DFT results

HfZrCr3N5 (Imm2) was studied in DFT (PBE), where its volume equals 10 Å³ per atom.
NaBO2 (P2_1/c, No. 14) was studied in DFT (r2SCAN), where its computed band gap equals 4.9 eV.
Cd4AlVO8 (P2/m) was studied in DFT-LDA, where its electron effective mass equals 0.50 electron masses.
Li3Mg3Ag2 (Amm2, No. 38) (-1% isotropic strain within the (001) plane) was studied in PBE+D4, where its density of states within about 0.2 eV of the Fermi level equals 0.323 states/eV per atom.
Within MACE-MPA-0 (machine-learned potential), ordered Sn0.3Si0.2Ge0.5 (R3m, No. 160) (+1.6% strain applied along the [0001] axis) is found to have an energy relative to the unstrained cell of 1.688 meV/atom and a uniaxial stress, positive in tension of 1.294 GPa.
Within DFT (PBE), PbTiO3 (Pm-3m, No. 221) (constrained to the PbZrO3 lattice) (remark: doubtful) is found to have an electron effective mass of 0.79 electron masses.
Cu3Au-type HfIr3 was studied in DFT-LDA (remark: without LO-TO splitting), where its highest zone-center phonon equals 185 cm⁻¹.
MgGeN2 (R3m, No. 160) was studied in HSEsol, where its computed smallest direct gap equals 1.161 eV. In experiments on MgGeN2 (Pna21), the band gap is 4.28 eV (film, optical transmittance).
Within DFT (PBE), NaNbO3 (R3c, No. 161) is found to have a density of 4.404 g/cm³, a mean distance to the nearest neighbour of 2.002 Å, a lattice constant a of 5.546 Å, a lattice constant c of 13.92 Å and a mean distance from the Na site to its 6 nearest neighbours of 2.497 Å. In experiments on it, a = 5.481, c = 13.685 Å (12 K, neutron powder diffraction). In experiments on NaNbO3 (natroniobite), the density is 4.4 g/cm³ (natural mineral, specific gravity).
3R-GaSe (+1.2% isotropic strain within the (0001) plane) was studied in PET-OMAD-S+D3(BJ) (machine-learned potential), where its lowest optical phonon at the zone centre (negative if imaginary) equals 49.60 cm⁻¹.
VTa3Si4 (Pmmm, No. 47) was studied in DFT-LDA (remark: doubtful: it includes the strain energy of another functional's geometry), where its formation energy equals -0.3 eV per atom.
Within DFT (r2SCAN), NiAl2 (P-3m1, No. 164) (+1.5% isotropic strain within the (0001) plane) is found to have a density of states within about 0.2 eV of the Fermi level of 0.399 states/eV per atom, an energy relative to the unstrained cell of 5.105 meV/atom and a mean in-plane stress, positive in tension of 3.966 GPa.
LiFeP2O7 (P2_1, No. 4) was studied in DFT (r2SCAN), where its largest spin moment on one atom equals 4.220 μB. In experiments on LiFeP2O7 (P21), the ordered moment is 4.6 μB (for Fe, at 1.5 K).
Within PBE+D3(BJ), bulk Janus 3R-MoSSe is found to have a computed band gap of 0.7 eV. Measurements on MoSSe (P3m1) find a band gap of 1.96 eV (film, 1 layer, 13 K, scanning tunnelling spectroscopy).
Within DFT (PBEsol), calcite CaCO3 (+0.8% isotropic strain within the (0001) plane) is found to have a volume of 12 Å³ per atom. As measured, unstrained CaCO3 (R-3c) has a volume of 12.24 Å³/atom (diffraction).
A freestanding sheet of HfSnSe2S2 (uniaxial strain εyy = +1.6%, y in-plane and ⊥ shortest lattice vector) was studied in DFT (PBE), where its energy relative to the unstrained cell equals 1.320 meV/atom and its uniaxial stress, positive in tension equals 0.631 N/m.